Calculated properties

## Hf5Pd (space group P4/mmm)
r2SCAN meta-GGA results
energy of formation: -0.21 eV/atom

## Ti₃VC₂Si₂ (space group Pm)
GGA-PBEsol results
volume: 12.3 Å³/atom

## CsMgSbBr6 (space group P312), at 6 GPa
DFT-LDA results
mean electronic relative permittivity: 4.382
long-wavelength refractive index (mean over directions): 2.093
birefringence (extraordinary less ordinary index): -0.084

## Sc₂AlN₃ (space group Immm), at 10 GPa
HSE06 hybrid DFT results
calculated band gap: 1.48 eV

## PdCuO₂ (space group R3̄m)
HSE06 hybrid DFT results
remark: doubtful: the run may have ended in a false, metastable or unconverged electronic or spin state
lowest optical phonon at the zone centre (negative if imaginary): -507.3 cm⁻¹

## Sc₄TiO₄ (space group I4/m), fixed Sc₄TiN₄ cell
HSE06 hybrid DFT results
density of states within about 0.2 eV of the Fermi level: 0.511 states/eV per atom

## Ta₂Se (space group P4/nmm), uniaxially strained by -2.4% along [110], zero transverse strain
GGA-PBEsol results
density of states within about 0.2 eV of the Fermi level: 0.678 states/eV per atom

## Sr2CdPbTe4 (space group P2/m)
DFT-LDA results
calculated band gap: 0.78 eV

## RbBaAs (space group P6₃/mmc)
optPBE-vdW results
hole mass (harmonic mean over directions): 0.200 m_e

## GaB3As3Bi (space group P3m1)
DFT-LDA results
calculated band gap: 0.00 eV

## Ba4Te3Se (space group Pm-3m)
r2SCAN+D3(BJ) results
volume: 41.6 Å³/atom

## FrIrF₆ (space group R3̄)
BEEF-vdW results
density of states within about 0.2 eV of the Fermi level: 0.973 states/eV per atom
spin polarisation near the Fermi level: -100 %
largest spin moment on one atom: 1.263 μB

## Ag2AlBSe4 (space group I-4)
PET-OMAD-S (machine-learned potential) results
bulk modulus: 69 GPa

## α-silver gallium oxide, +2% strain applied along the [112̄0] axis
HSE06 hybrid DFT results
lattice constant a: 2.998 Å
lattice constant c: 18.52 Å
density: 7.151 g/cm³
mean distance to the nearest neighbour: 2.010 Å
shortest distance from Ag to its first shell of neighbours: 2.095 Å
longest distance from Ag to its first shell of neighbours: 2.095 Å
lab value: unstrained AgGaO2 (3-layer polytype, R-3m): a = 2.991, c = 18.555 Å (powder XRD)

## MgCd3Hg2Se6 (space group P3m1)
r2SCAN meta-GGA results
mean electron mass: 0.06 m_e

## Ca₂Fe₂OS₂F₂ (space group I4/mmm)
GGA-PBEsol results
volume: 13.8 Å³/atom